Calculated properties

Task: estimate the r2SCAN+D4 result for YbB (space group No. 63).
Answer: average volume per atom 18 Å³/atom

Task: estimate the HSE06+D3 result for NOF3 (space group R3m).
Answer: average volume per atom 17 Å³/atom

Q: What does r2SCAN give for CsBa2SiO4F (space group I4/mcm)?
A: The average volume per atom is 18 Å³/atom.

Q: What does HSE06 give for PtSe2 (space group Fd-3m)?
A: The average volume per atom is 24 Å³/atom.
Experiment gives PtSe2 (P-3m1) a volume of 20.18 Å³/atom (diffraction).

Task: estimate the r2SCAN result for In2ThF6 (space group No. 189).
Answer: average volume per atom 17 Å³/atom

Q: What does r2SCAN+rVV10 give for Ti(SeO3)2 (space group Pa-3)?
A: The average volume per atom is 14 Å³/atom.
When Ti(SeO3)2 (P21/c) is measured, the volume is 13.75 Å³/atom (diffraction).

Task: estimate the r2SCAN+rVV10 result for Bi4Si3O12 (space group No. 220).
Answer: average volume per atom 14 Å³/atom
Experiment gives it a volume of 14.32 Å³/atom (diffraction).

Task: estimate the r2SCAN+rVV10 result for Dy9S8F11 (space group C2/m).
Answer: average volume per atom 15 Å³/atom